First-principles data

AlIn3N2PAs (P1), -1% axial strain in the [001] direction; DFT (r2SCAN); atomic volume 18.9 Å³ per atom
ordered Sr0.5Ca0.5SnO3 (Imm2); DFT (PBEsol); atomic volume 12.9 Å³ per atom
CsTlO2 (R-3m); DFT (LDA); atomic volume 17.3 Å³ per atom
VWO5 (Amm2); hybrid DFT (HSE06); atomic volume 12.5 Å³ per atom
RhPdZnGa (Cmm2); PET-OMat-S (machine-learned potential); atomic volume 14.2 Å³ per atom
LaAgNiZn (R3m); hybrid DFT (HSE06); atomic volume 20.6 Å³ per atom
ScGeSbTe4 (R3m), +1.5% biaxial strain in the (0001) plane; rVV10; atomic volume 31.9 Å³ per atom
Ru3Rh2Ag (P3m1); DFT (PBEsol); atomic volume 13.9 Å³ per atom
AgF3 (silver trifluoride) (R-3c); DFT (PBEsol); atomic volume 15.8 Å³ per atom
Sr4ZrPb3O12 (P-1), -1.6% biaxial strain parallel to (010); DFT (r2SCAN); atomic volume 14.2 Å³ per atom
In3Ga2As4Sb (R3m), at 4.5 GPa; PET-OMAD-S (machine-learned potential); atomic volume 25.3 Å³ per atom
Li2PtSb (F-43m); SCAN; atomic volume 15.2 Å³ per atom
KRb2ScCl6 (R-3); hybrid DFT (HSE06); atomic volume 32.1 Å³ per atom
Zr2BC (Amm2); N12; atomic volume 12.3 Å³ per atom
RuCuIr2 (Fm-3m); DFT (r2SCAN); atomic volume 14.0 Å³ per atom
TiTe2 (Fd-3m); MS0; atomic volume 28.3 Å³ per atom; vs measured: TiTe2 (P-3m1): volume 26.76 Å³/atom (diffraction)